HfS$_{3}$ (space group P2$_{1}$/m) (+2% uniaxial strain along [100]) was studied in HSE06+D3, where its frequency of the lowest Γ-point optical mode (negative values denote imaginary frequencies) equals 66.02 cm^-1.

As measured, unstrained NaInSe2 (R-3m) has a volume of 23.79 Å³/atom (diffraction). NaInSe$_{2}$ (space group P$\bar{3}$m1) (-2% biaxial strain in the (0001) plane) was studied in r²SCAN+rVV10, where its V/N equals 23.1 Å3/atom.

Sr$_{2}$Hf$_{3}$O$_{8}$ (space group C2/m) was studied in HSE06 hybrid DFT, where its calculated energy gap equals 5.95 eV.

Within HSEsol, Ir$_{2}$Pd$_{3}$ (space group C2/m) is found to have an electronic DOS in a window of about ±0.4 eV centered on the Fermi energy of 0.856 states/eV per atom.